DFT results

* CuSn3O4 (Pmm2), on the lattice of CdSn3O4: r2SCAN+D3(BJ) mean NN distance 2.065 Å, mean Cu-site bond distance (CN = 4) 1.925 Å
* Pb5Ge3Si2 (Cm), on the lattice of Sn5Ge3Si2: PBE mean NN distance 2.577 Å, mean Pb-site bond distance (CN = 4) 2.714 Å
* barium metasilicate (Amm2), -2% biaxial strain in the (001) plane: MACE-MPA-0 (machine-learned potential) ΔE vs. the undeformed cell 8.629 meV/atom, average in-plane stress (tensile positive) -5.056 GPa
* Zr5CuSn3 (P63/mcm), +1.5% uniaxial strain along [0001]: PBEsol N(E) within ~0.4 eV of EF 0.787 states/eV per atom, ΔE vs. the undeformed cell 2.663 meV/atom, tension-positive uniaxial stress 2.805 GPa
* HfZr2N3 (I4/mmm), +0.8% uniaxial strain along [001]: PBEsol N(E) within ~0.2 eV of EF 0.311 states/eV per atom, ΔE vs. the undeformed cell 1.201 meV/atom, tension-positive uniaxial stress 4.301 GPa
* Ru3IrO8 (Cmmm), +2% biaxial strain in the (010) plane: r2SCAN N(E) within ~0.4 eV of EF 0.502 states/eV per atom, ΔE vs. the undeformed cell 16.86 meV/atom, average in-plane stress (tensile positive) 12.78 GPa
* TiNb4VN6 (Pmm2): r2SCAN largest V–ligand distance in the first coordination shell 2.194 Å
* calcium chloride (P42/mnm): PBE unit-cell edge length a 6.458 Å, unit cell dimension c 4.197 Å, ρ 2.106 g cm⁻³, mean NN distance 2.761 Å [observed: CaCl2 (hydrophilite, Pnnm): density 2.15 g/cm³]
* CoCuAl2 (P4/mmm): PBE average volume per atom 12.5 Å³ per atom
* scheelite-type zirconium silicate, +2% biaxial strain in the (100) plane, other dimensions held: PBEsol (remark: doubtful) electron effective mass 3.43 m_e
* Sc2Hf2Al3 (P6/mmm): PET-MAD-S 1.6 (machine-learned potential) B0 80 GPa
* Ta3CP2 (R32): PBE elastic stiffness c33 432.7 GPa, elastic stiffness c44 135.4 GPa
* SnGe (P63/mmc): PBEsol (remark: doubtful: it relaxed to a cell whose proportions differ from the given one's by over 8%) heat of formation 0.14 eV atom⁻¹
* YSc7N8 (P2/m): PBE (remark: doubtful: it includes the strain energy of another functional's geometry) heat of formation -1.86 eV atom⁻¹
* rocksalt lutetium monosulfide: PBE (remark: without LO-TO splitting) highest optical phonon frequency at Γ 275 cm^-1
* Fe7Co4Ni3 (P4mm), +2.25% shear strain between [110] and [001]: PBEsol mean NN distance 2.397 Å, smallest first-neighbour distance of nickel 2.380 Å, largest Ni–ligand distance in the first coordination shell 2.862 Å
* SrTiO3 (Amm2), -1.5% uniaxial strain along [001]: B3LYP computed band-gap energy 3.78 eV [observed: unstrained SrTiO3 (Pm-3m): band gap 3.2 eV (powder, photoelectrochemical photocurrent spectrum)]
* Ba2LaTaO6 (P4/mmm): PBEsol ρ 7.019 g cm⁻³, mean NN distance 2.265 Å, unit-cell edge length a 4.328 Å, unit cell dimension c 8.723 Å, mean La-site bond distance (CN = 6) 2.261 Å
* manganese silicon nitride (Pna21), +2.4% biaxial strain in the (001) plane: r2SCAN magnetization M 0.00 μB per atom
* PrRu3B2 (P6/mmm), -3% biaxial strain in the (0001) plane: PBEsol average volume per atom 12.3 Å³ per atom [observed: unstrained PrRu3B2 (P6/mmm): volume 13.38 Å³/atom (diffraction)]
* InAlAsSb (Pmm2), +1% biaxial strain in the (001) plane, other dimensions held: PBE (remark: without LO-TO splitting) highest optical phonon frequency at Γ 310 cm^-1
* GaAlN2 (P3m1): GW (G₀W₀@PBEsol) computed Eg (direct) 4.075 eV
* HZO (P21/c): WC computed Eg (direct) 3.704 eV
* PbSb2Te4 (R-3m), +3% biaxial strain in the (0001) plane: LDA average volume per atom 32.4 Å³ per atom
* GeSi3 (C2/m), at 1 GPa: PET-OMat-S (machine-learned potential) average volume per atom 20.9 Å³ per atom
* AlGa2N3 (P3m1): r2SCAN shear modulus (VRH average) 118.4 GPa, E_Hill 297.2 GPa, elastic stiffness c11 401.9 GPa, elastic stiffness c12 120.4 GPa, elastic stiffness c13 86.49 GPa
* Na2ClBr (R-3m): GLLB-SC computed Eg (direct) 8.018 eV
* Ag2CoGeO4 (P-3m1), -1% biaxial strain in the (10-10) plane: PBE+D3(BJ) unit cell dimension c 14.41 Å, ρ 6.755 g cm⁻³, mean NN distance 2.006 Å, smallest first-neighbour distance of cobalt 1.897 Å, largest Co–ligand distance in the first coordination shell 1.906 Å, strain along the (10-10) plane normal 0.409 %
* BeBrCl (Ima2): PBE+D3(BJ) unit-cell edge length a 5.338 Å, unit cell dimension b 5.434 Å, unit cell dimension c 10.13 Å, ρ 2.811 g cm⁻³, mean NN distance 2.080 Å
* Pd3Sn (P-6m2): PBEsol mean Fermi velocity ⟨vF⟩ 3.936 10⁵ m/s
* α-pentatantalum trisilicide, -1% biaxial strain in the (001) plane: PBE N(E) within ~0.4 eV of EF 0.351 states/eV per atom
* Ca2ZrTiO6 (P4mm): rigid-ion Morse (force field) (remark: doubtful: it relaxed to a cell whose proportions differ from the given one's by over 8%) minimum optical phonon frequency ω_min at the Γ point (imaginary modes negative) -187.2 cm^-1